Simulation summary

rhombohedral Ti2Ni2AlP (R3m, #160); revPBE+U; calculated band gap: 0.0 eV
NbReS4, nanosheet; HSE06@PBE; calculated band gap: 1.7 eV
GdN (Fm-3m), +0.5% biaxial strain in the (110) plane; DFT-PBE; calculated band gap: 0.0 eV; vs expt.: GdN (Fm-3m): band gap = 0.95 eV (film, 95 nm, optical absorption)
orthorhombic AlB3P4 (Imm2, #44); r²SCAN+D3(BJ) (remark: doubtful: the gap is so narrow that the bands may be crossed or inverted); calculated band gap: 0.1 eV